DFT results

WNa$_{3}$KO$_{5}$ (#2) by r²SCAN => volume 13.0 Å³/atom; vs measured: WNa3KO5 (C2/m): volume = 15.13 Å³/atom (diffraction)
Ra$_{2}$CaO$_{6}$ (#15) by r2SCAN+rVV10 => volume 15.9 Å³/atom
AuCa (#62) by GGA-PBE => volume 25.7 Å³/atom
LaHBr$_{2}$ (#194) by r2SCAN+D3 => volume 25.6 Å³/atom
Be$_{3}$La$_{2}$Si (#191) by r²SCAN => volume 20.3 Å³/atom
kieserite-type MgSeO$_{4}$·H$_{2}$O by GGA-PBEsol => volume 10.8 Å³/atom
NbRhSn (F-43m) by r2SCAN+rVV10 => volume 19.4 Å³/atom; vs measured: volume = 19.21 Å³/atom (diffraction)
GaGeTe (R-3m) by r2SCAN+rVV10 => volume 27.7 Å³/atom
hexagonal ditantalum nitride (#162) by r²SCAN => volume 13.3 Å³/atom
cubic yttrium hydride oxide (#216) by r2SCAN+D4 => volume 12.2 Å³/atom
Ru$_{2}$BaB$_{2}$ (#139) by r²SCAN => volume 18.1 Å³/atom
NaTeF5 (Cm) by r²SCAN => volume 15.3 Å³/atom; vs measured: NaTeF5 (Pnma): volume = 15.44 Å³/atom (diffraction)
Rh$_{4}$AcCsAs$_{4}$ (#123) by r2SCAN+rVV10 => volume 21.8 Å³/atom
Tl$_{5}$P$_{3}$O$_{10}$ (#5) by r2SCAN+rVV10 => volume 17.9 Å³/atom
Th3Sn2O8 (I4/mmm) by r2SCAN+rVV10 => volume 15.5 Å³/atom
Rh$_{2}$YB$_{2}$C (#139) by r²SCAN => volume 12.2 Å³/atom